DFT results

* CuSr [R-3m, no. 166]: r²SCAN (remark: doubtful) mean Fermi velocity 4.668 10⁵ m/s
* GaZnAg2Ca4 (11-20) surface [R-3m, no. 166], film 7.7 angstroms in thickness: HSE theoretical band gap 0.00 eV
* IrCeSb [Pnma, no. 62]: r²SCAN lattice constant a 7.287 Å, lattice constant b 4.576 Å, lattice constant c 7.913 Å [lab value: a = 7.351, b = 4.574, c = 7.935 Å (orthorhombic epsilon-TiNiSi type, powder, on the paper's own axes)]
* Pd3Pt (11-20) surface [P-6m2, no. 187], film 8.2 angstroms in thickness: TASK (remark: doubtful) density of states within about 0.2 eV of the Fermi level 1.971 states/eV per atom
* UTi2O6 [C2/m]: r²SCAN largest spin moment on one atom 1.875 μB
* InBaP [P4/nmm, no. 129], neutral Ba-site vacancy (V_Ba), 24-atom supercell: HSE density of states within about 0.4 eV of the Fermi level 0.331 states/eV per atom
* Zn2PdMg4, (0001) film, ca. 7 Å thick, in the ordered crystal's own setting, outermost Mg sites occupied by Cd: BEEF-vdW density of states within about 0.2 eV of the Fermi level 0.426 states/eV per atom
* Sr2LuNbO6 [P21/c], neutral Lu vacancy, 40-atom cell: r²SCAN net spin moment of the cell 3 μB, largest spin moment on one atom 0.515 μB
* AuCuCs2Br6 (100) surface [I4/mmm, no. 139], film 11.3 angstroms in thickness: HISS+SOC ionization potential 6.89 eV
* Sc2Ni2In, (100) film, about 7 Å thick (on the ordered crystal's own axes): r²SCAN density of states within about 0.2 eV of the Fermi level 0.646 states/eV per atom
* Ca4SeTe3 [Cmmm, no. 65], I at the Se position (I_Se), 1 in every 4 substituted: HSE theoretical widest gap near the Fermi level 2.372 eV, theoretical gap between filled and empty levels 0.000 eV
* Co3Ni3Cu4 [P3m1]: OFR2 density of states within about 0.4 eV of the Fermi level 0.808 states/eV per atom, spin polarisation near the Fermi level -46.97 %, largest spin moment on one atom 1.800 μB
* KMnCO3F [P-6c2], neutral O vacancy, 42-atom cell, from the pure elements: r2SCAN+rVV10 (remark: not the ground state) defect formation energy 4.56 eV
* SnCr2ZnO6 [R3, no. 146]: HSE lattice constant a 5.128 Å, lattice constant c 13.74 Å
* TeS [P1, no. 1], Se at the S position (Se_S) (site 3 of 3), 1 in every 12 substituted: evGW@r2SCAN theoretical widest gap near the Fermi level 1.079 eV, theoretical gap between filled and empty levels 1.079 eV
* SnVO2 (11-20) surface [R-3m, no. 166], film 6.1 angstroms in thickness: HSE (remark: doubtful: it includes the strain energy of another functional's geometry) surface energy 0.96 J/m²
* MoVO5 [P4/n, no. 85]: optB88-vdW (remark: doubtful) theoretical widest gap near the Fermi level 1.474 eV [lab value: band gap 1.6 eV (photoacoustic spectroscopy)]
* Ni3Pd3C2 [C2]: r2SCAN+rVV10 density of states within about 0.4 eV of the Fermi level 0.483 states/eV per atom
* RbSb (010) surface [P2_1/c, no. 14], film 17.9 angstroms in thickness: GGA-PBEsol surface energy 0.35 J/m²
* CuCaO2 [P4/mmm, no. 123], Pt at the Ca position (Pt_Ca), 1 in every 8 substituted: GGA-PBEsol substitution energy 7.37 eV
* In3PdPt12 [P4/mmm, no. 123], Mg at the In position (Mg_In) (site 1 of 2), 1 in every 6 substituted: SCAN+rVV10 density of states within about 0.4 eV of the Fermi level 0.792 states/eV per atom
* hexagonal YH3O3 (0001) surface, film 7.0 angstroms in thickness: SCAN ionization potential 5.77 eV
* AlHg2CuTe3Se [Pc, no. 7]: PET-OMat-S (machine-learned potential) volume 30.6 Å³ per atom
* AlGaMgO4 [C2/m, no. 12], Cd at the Ga position (Cd_Ga), 1 in every 6 substituted: revPBE0 theoretical widest gap near the Fermi level 3.502 eV, net spin moment of the cell 1 μB, largest spin moment on one atom 0.700 μB
* Sn5In3Pd6 [Cm, no. 8]: PET-OMAD-S (machine-learned potential) volume 20.6 Å³ per atom
* BiAg3Au4 [Pmma, no. 51]: mBEEF (remark: doubtful) density of states within about 0.4 eV of the Fermi level 0.266 states/eV per atom
* CoRuHfSc [F-43m, no. 216], Ni at the Co position (Ni_Co), 1 in every 8 substituted: GGA-PBEsol density of states within about 0.4 eV of the Fermi level 0.509 states/eV per atom, spin polarisation near the Fermi level 5.82 %, net spin moment of the cell 0.854 μB, largest spin moment on one atom 0.173 μB
* AlCo2Si (110) surface [Fm-3m, no. 225], film 5.9 angstroms in thickness: GGA-PBEsol surface energy 1.87 J/m²
* SrCuCrAs2 [I-4m2], (100) surface, 4.0 Å film: r²SCAN work function 4.26 eV
* Y3IrPtAgIn3 [P3]: HSE12s density of states within about 0.4 eV of the Fermi level 0.453 states/eV per atom
* YRhNiB2C [I-4m2], neutral Rh-on-Ni antisite, 30-atom cell: r²SCAN density of states within about 0.4 eV of the Fermi level 0.213 states/eV per atom
* PbBa2F6 (100) surface [Immm, no. 71], film 8.6 angstroms in thickness: HISS (remark: doubtful: it includes the strain energy of another functional's geometry) surface energy 0.38 J/m²